1. rock-salt silver(I) bromide, -1% biaxial strain in the (111) plane: PET-MAD-S 1.6+D3(BJ) (machine-learned potential) average volume per atom 23.6 Å³ per atom [measured: unstrained AgBr (Fm-3m): volume 24.04 Å³/atom (diffraction)]
2. rhombohedral Al1 Cd1 In1 O4 (R3m), -1% uniaxial strain along [0001]: MACE-MPA-0 (machine-learned potential) average volume per atom 12.7 Å³ per atom
3. B1 rubidium fluoride: PBEsol average volume per atom 22.1 Å³ per atom [measured: volume 22.43 Å³/atom (diffraction)]
4. tetragonal As2 In3 P1 (I-4m2): GFN1-xTB (tight binding) average volume per atom 27.5 Å³ per atom
5. zinc-blende GaP (F-43m): revTPSS average volume per atom 20.3 Å³ per atom [measured: volume 20.24 Å³/atom (diffraction)]
6. orthorhombic As1 B4 N3 (Pmm2), -0.5% biaxial strain in the (100) plane: MACE-MPA-0 (machine-learned potential) average volume per atom 7.7 Å³ per atom
7. hexagonal In1 Mo3 Te3 (P6_3/m): PET-OMat-S (machine-learned potential) average volume per atom 26.6 Å³ per atom
8. orthorhombic Ni3 Pt1 (Pmmm): PBEsol average volume per atom 11.7 Å³ per atom